Computed values

## Pb3S2Se in P-3m1, no. 164
r²SCAN results
V/N: 27.6 Å3/atom

## Cd4Hg2Se2TeS3 in C2
SevenNet-0+D3(BJ) (machine-learned potential) results
V/N: 28.1 Å3/atom

## YBiO3 in R-3, at 2 GPa
PET-MAD-S 1.6 (machine-learned potential) results
V/N: 15.0 Å3/atom

## kesterite Ag2ZnGeSe4
LDA results
V/N: 23.6 Å3/atom

## SnGe5N8 in F-43m
r²SCAN results
V/N: 10.5 Å3/atom

## HfTiVInC in Pmmm, no. 47
r²SCAN results
V/N: 15.6 Å3/atom

## ScTiFe3Re in R3m
PBEsol results
remark: not the ground state
V/N: 13.5 Å3/atom

## NaMgLa2 in Pmm2, no. 25
PBEsol results
V/N: 30.9 Å3/atom

## SrLaPt2P2 in P-3m1, no. 164
PET-MAD-S 1.6 (machine-learned potential) results
V/N: 21.7 Å3/atom

## trigonal BaSi2 in P-3m1, no. 164
HSE06 results
V/N: 25.3 Å3/atom
expt.: volume = 25.20 Å³/atom (diffraction)

## CdHfN2 in R-3m
PET-OMat-S (machine-learned potential) results
V/N: 15.2 Å3/atom

## VTa3Nb2C6 in P3m1, no. 156
AM05 results
V/N: 10.6 Å3/atom

## BaZnOPo in P63mc
r²SCAN results
V/N: 27.2 Å3/atom

## Ti3Co in Immm, no. 71
PBEsol results
V/N: 14.4 Å3/atom

## InAsO4 in Cmmm
PBEsol results
V/N: 11.1 Å3/atom

## ScAgAl in P-6m2, no. 187
optB88-vdW results
V/N: 18.9 Å3/atom